Computed values

* Ge$_2$ZrSnO$_6$ (space group R3m): MACE-MPA-0+D3(BJ) (machine-learned potential) volume 14.3 Å³ per atom
* ordered Sn$_{0.125}$Si$_{0.875}$ (space group Cm): r2SCAN meta-GGA mean distance from the Sn site to its 4 nearest neighbours 2.527 Å
* cubic ZnS, biaxially strained by -0.75% in the (110) plane: PET-OMat-S (machine-learned potential) volume 20.0 Å³ per atom [measured: unstrained ZnS (F-43m): volume = 19.78 Å³/atom (diffraction)]
* Sb$_2$Se$_2$Te, free-standing 2D crystal, isotropic in-plane strain of +2.25%: revPBE+SOC (remark: doubtful) ionization potential 5.41 eV
* Zr$_3$Mo$_2$AlN$_6$ (space group P3m1), +3% strain applied along the [0001] axis: PET-OMAD-S (machine-learned potential) energy relative to the unstrained cell 14.12 meV/atom, uniaxial stress, positive in tension 14.82 GPa
* ordered Mg$_{0.5}$Zn$_{0.5}$O (space group P-6m2), +0.8% strain applied along the [0001] axis: r2SCAN meta-GGA energy relative to the unstrained cell 0.318 meV/atom, uniaxial stress, positive in tension 1.322 GPa
* BiNbO$_4$ (space group Cmmm): MACE-MPA-0 (machine-learned potential) (remark: without LO-TO splitting) top optical phonon 707 cm⁻¹ [measured: BiNbO4 (Pnna): highest zone-centre phonon = 894 cm⁻¹ (powder, Raman scattering at room temperature)]
* ordered CdS$_{0.5}$Se$_{0.5}$ (space group P3m1), 2 GPa: GW (G0W0 from PBEsol) calculated smallest direct gap 1.470 eV
* YNb3C3 (space group P-6m2), +1.5% biaxial strain in the (0001) plane: PET-OMAD-S (machine-learned potential) (remark: doubtful: it relaxed to a cell whose proportions differ from the given one's by over 8%) energy relative to the unstrained cell 0.846 meV/atom, mean in-plane stress, positive in tension 1.415 GPa
* PtCrO$_2$ (space group R-3m): DFT (PBEsol) (remark: not the ground state) volume 11.0 Å³ per atom
* Li$_2$PtC$_2$ (space group P-3m1), +1% strain applied along the [11-20] axis: SevenNet-0 (machine-learned potential) volume 14.3 Å³ per atom
* ordered Ba$_{0.5}$Sr$_{0.5}$ZrO$_3$ (space group Pmm2): MACE-MPA-0 (machine-learned potential) volume 15.1 Å³ per atom
* ordered HgSe$_{0.5}$Te$_{0.5}$ (space group P-4m2): Stillinger-Weber (force field) (remark: without LO-TO splitting) top optical phonon 205 cm⁻¹
* BaGeSi$_3$O$_9$ (space group P-6c2): DFT (PBE) hole mass (harmonic mean over directions) 2.268 m_e
* SiO2 (space group Pccn), +0.8% biaxial strain in the (100) plane: Tersoff (force field) energy relative to the unstrained cell 0.763 meV/atom, mean in-plane stress, positive in tension 1.023 GPa
* Ge3SiO8 (space group C2/m): DFT (PBEsol) volume 9.1 Å³ per atom
* LaLu2ScO6 (space group P3m1): DFT (PBEsol) calculated smallest direct gap 3.652 eV
* ordered In$_{0.25}$Ga$_{0.375}$Al$_{0.375}$N (space group Pm), biaxially strained by -0.5% in the (100) plane: DFT-LDA calculated band gap 1.61 eV
* GaSc$_5$N$_6$ (space group P-6m2), uniaxial strain ∥ [0001]: +3%, transverse dimensions constant: r2SCAN meta-GGA mean electron mass 0.59 electron masses
* WTeSe, free-standing 2D crystal: DFT (PBEsol) ionization potential 4.86 eV
* CaZnGeSb$_2$ (space group P-6m2): r2SCAN meta-GGA energy of formation -0.31 eV per atom
* ordered Cd$_{0.5}$Hg$_{0.5}$Te (space group P3m1), biaxially strained by +1% in the (0001) plane: DFT (PBEsol) (remark: without LO-TO splitting) top optical phonon 141 cm⁻¹
* ordered Ga$_{0.5}$AlIn$_{0.5}$O$_3$ (space group R3), shear strain of +1.5% between the [1-100] and [0001] directions: DFT (PBEsol) (remark: doubtful: the differences between the cells may be largely numerical noise or rounding) mean electron mass 0.29 electron masses
* Ga3AlO6 (space group R3), +3% biaxial strain in the (0001) plane, other dimensions held: DFT (PBE) mean distance to the nearest neighbour 1.971 Å, shortest distance from O to its first shell of neighbours 1.943 Å, longest distance from O to its first shell of neighbours 2.168 Å